DFT results

| crystal | symmetry | method | remark | result | experiment |
|---|---|---|---|---|---|
| klockmannite CuSe | P63/mmc | r2SCAN | - | mean atomic volume 20 Å³ per atom | volume = 19.31 Å³/atom (diffraction) |
| B2 LuIr | - | optB88-vdW | - | enthalpy of formation -1.0 eV atom⁻¹ | formation enthalpy = -171 kJ/mol, or -0.886 eV/atom (298 K, high temperature calorimetry) |
| zinc-blende mercury selenide | F-43m, cubic | OFR2 | - | cell length a 6.141 Å | a = 6.08 Å |
| spinel cadmium chromium sulfide | - | r2SCAN+D3 | D3 may have made this false | mean atomic volume 19 Å³ per atom | volume = 19.05 Å³/atom (diffraction) |